Simulation summary

At the r²SCAN level, MnIr2 (Cmmm) (+2.4% uniaxial strain along [010]) shows a lowest optical phonon at the zone centre (negative if imaginary) of 97.64 cm⁻¹.
According to HSE06, MoPdGa (P-6m2) has a density of states within about 0.2 eV of the Fermi level of 0.843 states/eV per atom and a mean Fermi velocity of 3.187 10⁵ m/s.
At the HISS level, Ca2Cu2SbAs (P-6m2) shows a volume of 21.9 Å³/atom.
According to r2SCAN+D4, Cs2SeI4 (I4/mmm) (+1.5% (001) biaxial strain) has an energy relative to the unstrained cell of 0.940 meV/atom and a mean in-plane stress, positive in tension of 0.191 GPa.
According to r²SCAN, LiGaSe2 (I-42d) has a density of 4.173 g/cm³, a mean distance to the nearest neighbour of 2.447 Å, a lattice constant a of 5.872 Å, a lattice constant c of 10.83 Å and a mean distance from the Ga site to its 4 nearest neighbours of 2.414 Å. When LiGaSe2 (I-42d) is measured, a = 5.861, c = 10.728 Å (powder X-ray diffraction). When LiGaSe2 (Pna21) is measured, the density is 4.24 g/cm³ (single crystal, calculated from X-ray cell).
At the BLYP level, SrZnC2O6 (R-3) shows a bulk modulus of 76 GPa.
At the r²SCAN level, In3Al2P2Sb3 (R3m) shows an energy of formation of -0.25 eV/atom.
According to N12, HgCd3SeTe3 (R3m) has an energy of formation of -0.33 eV/atom.
According to PBEsol, K3EuBi2S6 (C2/m) has a mean distance from the K site to its 6 nearest neighbours of 3.171 Å.
According to SevenNet-l3i5 (machine-learned potential), V2W2CN (I-4m2) has a shear modulus (Hill average) of 71.66 GPa, a Young's modulus (Hill average) of 197.3 GPa, an elastic constant C11 of 524.4 GPa, an elastic constant C12 of 213.0 GPa, an elastic constant C13 of 213.8 GPa and an elastic constant C33 of 254.4 GPa.
According to GFN1-xTB (tight binding), In6NP4As (P3m1) has a volume of 25.2 Å³/atom.
According to PBEsol, NbRhZn (I4mm) has an energy of formation of -0.30 eV/atom.
At the B3PW91 level, Pb2GeSiO8 (C2/m) shows a calculated smallest direct gap of 1.599 eV.
At the r²SCAN level, Hf2S (P63/mmc) shows a lattice constant a of 3.382 Å, a lattice constant c of 11.74 Å, a density of 11.11 g/cm³, a mean distance to the nearest neighbour of 2.627 Å, a shortest distance from Hf to its first shell of neighbours of 2.627 Å and a longest distance from Hf to its first shell of neighbours of 2.627 Å. Experiment gives Hf2S (P63/mmc) a = 3.37, c = 11.79 Å (anti-2Ha-NbS2 type) and a density of 11 g/cm³ (x-ray).
At the PBEsol level, Mg3PCl3 (Pm) shows a static permittivity of 6.1.
According to r²SCAN, perovskite GdScO3 (+3% uniaxial deformation along [100]) has a lowest optical phonon at the zone centre (negative if imaginary) of 81.29 cm⁻¹.
According to HSE06, Ba3MgO (Pm-3m) (-1% (001) biaxial strain) has a lowest optical phonon at the zone centre (negative if imaginary) of -67.03 cm⁻¹.
According to HSE06, HfTi2InC (P4/mmm) has a lowest optical phonon at the zone centre (negative if imaginary) of 122.2 cm⁻¹.
At the PBEsol level, Ca4N2ClI (P-6m2) (uniaxial [11-20] strain of -3%, laterally clamped) shows an energy relative to the unstrained cell of 7.713 meV/atom and a uniaxial stress, positive in tension of -4.205 GPa.
At the HSE06 level, Ag2ZnTiTe4 (I-4) shows a calculated band gap of 1.24 eV.
According to r²SCAN, In3AlP2Sb2 (Pmm2) has a hole mass (harmonic mean over directions) of 0.117 m_e.
At the optPBE-vdW level, TaNbRu4Pt2 (I4/mmm) shows a density of states within about 0.2 eV of the Fermi level of 0.821 states/eV per atom.
According to r²SCAN, Sc3Ir3Co3AlIn2 (Imm2) has a mean distance from In to its 8 nearest neighbours of 2.742 Å.
According to HSE06, Sr2Cu2MgO2S2 (I4/mmm) has a calculated band gap of 2.85 eV.